How well do first-principles methods describe Na2LiBe2F7 (P-421m)?

Volume. Calculations give 11.68 Å³/atom with DFT-HSE06, 11.12 Å³/atom with r2SCAN+rVV10 and 11.33 Å³/atom with DFT-r2SCAN. Measurements give 11.63 Å³/atom (diffraction).